According to DFT (PBE), Pb1 Se2 Sn1 (P4/mmm, no. 123) has a density of 6.961 g/cm³, a mean distance to the nearest neighbour of 3.067 Å, a lattice constant a of 4.338 Å, a lattice constant c of 6.135 Å and a mean distance from the Sn site to its 6 nearest neighbours of 3.067 Å.
According to PBE+D3(BJ), Ag1 Br1 Hg1 I1 (P3m1, no. 156) (at 6 GPa) has a density of 8.610 g/cm³, a mean distance to the nearest neighbour of 2.814 Å, a shortest distance from Hg to its first shell of neighbours of 2.813 Å and a change in volume of -16.01 %.
In experiments on NiTe (P63/mmc), the density is 8.5 g/cm³ (NiAs type, X-ray density, X-ray powder diffraction) and a = 3.98, c = 5.38 Å (NiAs type, X-ray diffraction). At the r2SCAN meta-GGA level, NiAs-type nickel(II) telluride (P6₃/mmc, no. 194) shows a density of 8.473 g/cm³, a mean distance to the nearest neighbour of 2.653 Å, a lattice constant a of 3.990 Å, a lattice constant c of 5.297 Å and a mean distance from the Te site to its 6 nearest neighbours of 2.657 Å.
According to rev-vdW-DF2, Ge2 S5 Sb1 Sc1 (P3m1, no. 156) has a density of 4.076 g/cm³, a mean distance to the nearest neighbour of 2.627 Å, a lattice constant a of 3.808 Å, a lattice constant c of 15.32 Å and a mean distance from the Sc site to its 6 nearest neighbours of 2.620 Å.
Measurements on Cu2ZnGeS4 (Pmn21) find a density of 4.37 g/cm³ (orthorhombic, experimental density) and a = 7.509, b = 6.479, c = 6.192 Å (powder, on the paper's own axes). According to DFT (PBEsol), orthorhombic copper zinc germanium sulfide has a density of 4.488 g/cm³, a mean distance to the nearest neighbour of 2.259 Å, a lattice constant a of 7.379 Å, a lattice constant b of 6.433 Å, a lattice constant c of 6.132 Å and a mean distance from the Ge site to its 4 nearest neighbours of 2.255 Å.
At the PBE+D3(BJ) level, InBiO2 (P4mm) shows a density of 8.106 g/cm³, a mean distance to the nearest neighbour of 2.278 Å, a lattice constant a of 3.894 Å and a lattice constant c of 4.808 Å.
According to DFT (PBEsol), Ba2 O6 Ru1 Ta1 (Fm3̄m, no. 225) (+3% uniaxial strain along [001]) has a density of 8.174 g/cm³, a mean distance to the nearest neighbour of 2.166 Å, a shortest distance from Ru to its first shell of neighbours of 2.018 Å, a longest distance from Ru to its first shell of neighbours of 2.106 Å and a mean transverse strain of -0.645 %.
At the DFT (PBE) level, Sr2ScNbO6 (P4/mmm) shows a density of 5.011 g/cm³, a mean distance to the nearest neighbour of 2.145 Å, a lattice constant a of 4.069 Å, a lattice constant c of 8.187 Å and a mean distance from the Sc site to its 6 nearest neighbours of 2.075 Å.